First-principles data

| compound | space group | theory | remark | mean atomic volume [Å^3/atom] | lab value |
|---|---|---|---|---|---|
| VZr2NbO8 | I-4 | r²SCAN | - | 10.9 | - |
| silver subfluoride (Ag2F) | - | GGA-PBE | - | 15.5 | volume 14.56 Å³/atom (diffraction) |
| ordered SnS0.5Se1.5 | Pc | PET-MAD-S 1.6+D3(BJ) (machine-learned potential) | - | 25.3 | - |
| CuPt-ordered InGaAs2 | R3m | GGA-PBEsol | - | 25.5 | - |
| Ni2B | I4/mcm | GGA-PBE | - | 8.8 | volume 8.82 Å³/atom (diffraction) |
| In4P2AsSb | P1 | PET-OMat-S (machine-learned potential) | - | 29.6 | - |
| ordered Mg0.375Zn0.625Te | Cm | PET-MAD-S 1.6 (machine-learned potential) | - | 30.4 | - |
| 1T-SnS2 | - | PBE+D3(BJ) | - | 22.5 | - |
| SrCd | Pm-3m | PET-OMAD-S (machine-learned potential) | - | 31.2 | volume 32.07 Å³/atom (diffraction) |
| ordered Si0.5Ge0.5 | C2/c | PET-OMAD-S (machine-learned potential) | - | 19.3 | - |
| trigonal LiNbO3 | - | r²SCAN | - | 10.6 | volume 10.55 Å³/atom (diffraction) |
| HgZn4SeS2Te2 | R3m | Stillinger-Weber (force field) | - | 24.7 | - |
| SnGeCSi2 | Cm | DFT-LDA | - | 18.0 | - |
| ScAlO3 | R3c | SevenNet-0 (machine-learned potential) | - | 10.1 | ScAlO3 (Pnma): volume 9.30 Å³/atom (283 K, diffraction) |
| NiPtSi | P-62m | GGA-PBEsol | - | 12.9 | - |
| CsAlBr4 | Pnma | PET-OMAD-S+D3(BJ) (machine-learned potential) | - | 34.3 | volume 38.05 Å³/atom (293 K, diffraction) |
| BiSbSTe2 | Cm | r2SCAN+rVV10 | - | 30.9 | - |
| FeSi-type RuGe | - | MACE-MPA-0 (machine-learned potential) | - | 14.6 | - |
| Ti2GeSi3 | C2 | GGA-PBEsol | - | 14.2 | - |
| In2GaAs3 | I-4m2 | GGA-PBEsol | - | 26.3 | - |
| hexagonal close-packed Ge | - | PET-OMat-S (machine-learned potential) | - | 19.4 | Ge (Fd-3m): volume 22.63 Å³/atom (diffraction) |
| MoSeTe | R3m | PET-OMAD-S+D3(BJ) (machine-learned potential) | - | 20.6 | - |
| Cu3Ni | Pm-3m | AM05 | - | 10.9 | - |
| K4AgAuSb2 | C2/m | PET-OMat-S+D3(BJ) (machine-learned potential) | - | 32.5 | - |
| Sc3Cu2AuSi3 | Amm2 | GGA-PBEsol | - | 15.6 | - |
| In2AlGaP4 | Cm | r²SCAN | - | 22.9 | - |
| Sr2CaMgF8 | I4/mmm | GGA-PBEsol | - | 13.8 | - |
| GaAlO3 | R-3 | GGA-PBE | - | 9.4 | - |
| TaW | Cmmm | r²SCAN | - | 16.8 | - |
| VFe3N | P4/mmm | GGA-PBEsol | doubtful | 10.3 | - |
| AgAl3 | C2/m | MACE-MPA-0 (machine-learned potential) | - | 16.6 | - |
| LaCu2Ge2 | I4/mmm | GGA-PBEsol | - | 17.6 | - |